Simulation summary

1. Cu2ScAlO4 (C2/m, no. 12), uniaxial [010] strain of +0.5%: DFT (r2SCAN) CBM effective mass 0.67 mₑ
2. Rh2Sb (Fm-3m, no. 225): DFT (r2SCAN) C44 51.05 GPa, ν_VRH 0.355, polycrystalline longitudinal sound velocity 4.999 km s⁻¹, transverse wave speed cT in a polycrystalline solid 2.369 km s⁻¹, elastic Debye temperature θD 303.1 K
3. ordered Ge0.75Si0.25 (P-4m2, no. 115), uniaxial [001] strain of -1%: PET-OMat-S (machine-learned potential) lowest q = 0 optical phonon frequency ν_opt (minus sign if imaginary) 87.02 cm^-1
4. Cd5Zn2S7 (R3m, no. 160): DFT (PBEsol) calculated band gap 1.10 eV
5. Cu2O (Pn-3m): rigid-ion Morse (force field) C11 105.8 GPa, C12 113.9 GPa, C44 19.63 GPa [lab value: C11 126.1 GPa (cuprite, 293 K), C12 105 GPa (cuprite, simple cubic, quoted earlier experiment), C44 12.1 GPa (pulse-echo)]
6. Ge2SSe (P21/m), -2.4% uniaxial strain along [100]: DFT (PBE) calculated band gap 0.76 eV [lab value: unstrained Ge2SSe (alloy, Pnma): band gap 1.38 eV (polarised absorption and photoreflectance)]
7. RuWO5 (I4mm, no. 107), keeping the SnWO5 lattice: PW91 DOS near EF (about ±0.2 eV) 0.372 states/eV per atom, spin polarization around the Fermi energy -37.58 %, largest atomic spin magnetic moment 2.114 μB
8. LuTaO4 (lutetium orthotantalate) (P-4m2, no. 115), under 4 GPa: DFT (PBEsol) volume per atom 10.6 A^3/atom [lab value: LuTaO4 (P2/c) at ambient pressure: volume 11.92 Å³/atom (diffraction)]